DFT results

Crystal; Symmetry; System; lab value; Method; Remark; Result
CaSc2Te4; I422, tetragonal; -; -; PBEsol; without LO-TO splitting; top optical phonon 260 cm⁻¹
CaPtP; Pmc2_1, orthorhombic; -; -; EV93; -; calculated band gap 0.00 eV
CrB-type zirconium monosilicide; -; uniaxial strain ∥ [100]: +0.75%; unstrained ZrSi (B27, Pnma): band gap = 0 eV (metallic, no gap); r2SCAN; -; calculated band gap 0.00 eV
LiHf2Cl6; P-31m, trigonal; under 0.5 GPa pressure; -; HSE06; -; volume 21.5 Å³ per atom
Pt5Cu; P-62m, hexagonal; -; -; rev-vdW-DF2; -; calculated band gap 0.00 eV
Ba2SrFeO6; Fm-3m, cubic; -; -; PBEsol; -; "density of states within about 0.2 eV of the Fermi level 0.466 states/eV per atom; spin polarisation near the Fermi level -95.97 %; shear modulus (Hill average) 39.29 GPa; Young's modulus (Hill average) 105.6 GPa; elastic constant C11 229.6 GPa; elastic constant C12 54.46 GPa"
LiLuCl4; I4_1/a, tetragonal; (100)-plane biaxial strain: -1.2%; -; r2SCAN; -; "energy relative to the unstrained cell 2.247 meV/atom; mean in-plane stress, positive in tension -0.793 GPa"
ZnCl2 (zinc chloride); -; 2D sheet, both in-plane lattice constants changed by +0.75%; -; LDA; -; lowest optical phonon at the zone centre (negative if imaginary) 131.8 cm⁻¹
HfO2 (hafnium oxide); Pbcn, orthorhombic; uniaxial strain ∥ [001]: -0.75%; unstrained HfO2 (P21/c): volume = 11.53 Å³/atom (diffraction); r2SCAN; -; volume 12.1 Å³ per atom
Sc2PtAl4Pb2; I4/mmm; on the lattice of Sc2PtAl4Ge2; -; OFR2; -; density of states within about 0.2 eV of the Fermi level 0.312 states/eV per atom
Cs2Rb2Ag2PAs; Pm; -; -; PET-OMat-S (machine-learned potential); -; volume 35.8 Å³ per atom
Ta2Mo5; R-3m, rhombohedral; -; -; MS0; -; energy of formation -0.15 eV per atom
LiNbOsSn; F-43m, cubic; -; -; HSE06; -; mean electron mass 0.39 electron masses
Ba3GeO4; P4/mmm; -; -; PBEsol; -; mean electron mass 0.30 electron masses
CuCoSe2; P-4m2; -; -; rVV10; not the ground state; "density of states within about 0.2 eV of the Fermi level 1.087 states/eV per atom; mean Fermi velocity 2.516 10⁵ m/s; spin polarisation near the Fermi level -31.47 %; shear modulus (Hill average) 15.03 GPa; Young's modulus (Hill average) 38.84 GPa; elastic constant C11 72.95 GPa"
Au3TaS3Te; R3m, rhombohedral; -; -; HSE06; -; energy of formation -0.41 eV per atom
Pt2ZnSi; P2_1/m, monoclinic; -; -; MACE-MPA-0 (machine-learned potential); -; volume 15.9 Å³ per atom
MgBe4SSe4; R3m, rhombohedral; (10-10)-plane biaxial strain: +3%; -; r2SCAN; -; "hole mass (harmonic mean over directions) 0.602 m_e; energy relative to the unstrained cell 15.58 meV/atom; mean in-plane stress, positive in tension 4.423 GPa"
Hf2PtNiSi4; Pm, monoclinic; -; -; PET-OMat-S (machine-learned potential); -; bulk modulus 152 GPa
Pb2KCuS2F2; P-4m2, tetragonal; -; -; PBEsol; -; volume 19.5 Å³ per atom
ordered Zr0.5Ti1.5CoSi; Pm, monoclinic; -; -; LDA; -; density of states within about 0.2 eV of the Fermi level 1.019 states/eV per atom
Ti2Fe3Al; P4/mmm; on the lattice of V2Fe3Al; -; PBEsol; -; "mean distance to the nearest neighbour 2.440 Å; mean distance from the Ti site to its 8 nearest neighbours 2.453 Å"
Fe2P2O7 (ferrous pyrophosphate); C2/m, monoclinic; uniaxial strain ∥ [010]: +1%; -; PBEsol; -; net moment 0.73 μB per atom
W3TiS7Te; P3m1; -; -; r²SCAN+D3(BJ); -; "density 6.925 g/cm³; mean distance to the nearest neighbour 2.439 Å; lattice constant a 3.247 Å; lattice constant c 24.99 Å; mean distance from the Ti site to its 6 nearest neighbours 2.409 Å"
BeS; P-3m1; -; -; M06-SX; -; "calculated smallest direct gap 6.163 eV; hole mass (harmonic mean over directions) 0.795 m_e"
YC (yttrium monocarbide); P6_3/mmc, hexagonal; -; -; SevenNet-l3i5 (machine-learned potential); -; energy of formation 0.24 eV per atom
RuWO5; C2/c; on the lattice of TaWO5; -; PBEsol; -; density of states within about 0.4 eV of the Fermi level 0.547 states/eV per atom
Bi2S3 (bismuth sulfide); R-3m, rhombohedral; under 2 GPa pressure; -; vdW-DF; -; density of states within about 0.2 eV of the Fermi level 0.302 states/eV per atom
FeIr6Cu; P4/mmm, tetragonal; -; -; LDA; doubtful; "elastic constant C44 208.6 GPa; Poisson's ratio (Hill average) 0.282; longitudinal speed of sound in a polycrystal 5.492 km/s; transverse speed of sound in a polycrystal 3.026 km/s; elastic Debye temperature 425.9 K"
MnS2; P-3m1; +1.2% biaxial strain in the (0001) plane; -; rev-vdW-DF2; -; "orbital moment of the most magnetic element 0.002 μB; energy relative to the unstrained cell 1.461 meV/atom; mean in-plane stress, positive in tension 1.456 GPa"
Cd3Zn2S3Te2; I-4m2; -; -; PBEsol; -; energy of formation -0.51 eV per atom
ScGe2 (scandium digermanide); C2/m, monoclinic; -; -; LDA; -; energy of formation -0.44 eV per atom